Calculated properties

As measured, unstrained BiOF (P4/nmm) has a volume of 14.66 Å³/atom (diffraction). We ran SevenNet-l3i5 (machine-learned potential) on bismuth oxyfluoride (BiOF) (R-3m) (biaxial ε_∥ = -3.6%, (0001) plane) and found that its mean atomic volume is 15.5 Å³ per atom.

When Pb2CdI6 (P3m1) is calculated with PET-OMat-S (machine-learned potential) (remark: doubtful: it includes the strain energy of another functional's geometry), the formation enthalpy is -0.75 eV atom⁻¹.

We ran GLLB-SC on HgCd3S4 (Pm) (4.5 GPa) and found that its computed band gap is 1.87 eV.

When YbReMnSb2 (P3m1) (uniaxially strained by -0.75% along [0001]) is calculated with DFT (PBE), the lattice parameter along the a axis is 3.987 Å, the unit cell dimension c is 8.374 Å, the density is 9.476 g/cm^3, the mean NN distance is 2.737 Å, the min. Sb–1NN distance is 2.647 Å and the longest center-to-vertex distance in the Sb coordination polyhedron is 2.737 Å.

When In3AlP2As2 (Pmm2) ((001) in-plane biaxial strain of +3%, no out-of-plane cell relaxation) is calculated with DFT (PBE), the strain energy per atom is 18.16 meV/atom and the mean biaxial stress (tension positive) is 3.455 GPa.

When Ga3PSb2 (I-4m2) is calculated with MACE-MPA-0 (machine-learned potential), the mean atomic volume is 26.5 Å³ per atom.

We ran DFT-LDA on Ni2PAs (P-6m2) (+1% biaxial strain in the (0001) plane) and found that its average DOS within approximately ±0.2 eV of the Fermi level is 0.520 states/eV per atom, its strain energy per atom is 2.473 meV/atom and its mean biaxial stress (tension positive) is 2.730 GPa.

When SnSiGe2 (P6_3mc) is calculated with DFT (PBEsol), the lattice parameter along the a axis is 4.123 Å, the unit cell dimension c is 13.55 Å, the density is 4.861 g/cm^3, the mean NN distance is 2.479 Å, the min. Ge–1NN distance is 2.426 Å and the longest center-to-vertex distance in the Ge coordination polyhedron is 2.635 Å.

When MoRu (P-6m2) (biaxial ε_∥ = +1.6%, (0001) plane) is calculated with DFT (PBE), the mean atomic volume is 15.1 Å³ per atom.

When InGaSe2 (R3m) is calculated with DFT-LDA (remark: doubtful: the gap is so narrow that the bands may be inverted), the effective mass of electrons is 0.06 m_e.

When potassium phosphide (K3P) (P6_3/mmc) is calculated with DFT-LDA, the bulk modulus B is 20 GPa.

When AgIn (P-6m2) (+4.5% biaxial strain in the (0001) plane) is calculated with DFT (PBEsol), the lattice parameter along the a axis is 3.307 Å, the unit cell dimension c is 4.397 Å, the density is 8.878 g/cm^3, the mean NN distance is 2.912 Å, the min. In–1NN distance is 2.912 Å and the longest center-to-vertex distance in the In coordination polyhedron is 3.307 Å.